DFT results

| crystal | symmetry | case | method | calculated minimum direct band gap [eV] | lab value |
|---|---|---|---|---|---|
| LaOBr | P4/nmm | on the r2SCAN structure | LC-ωPBE | 10.45 | band gap 5.35 eV (powder, diffuse reflectance) |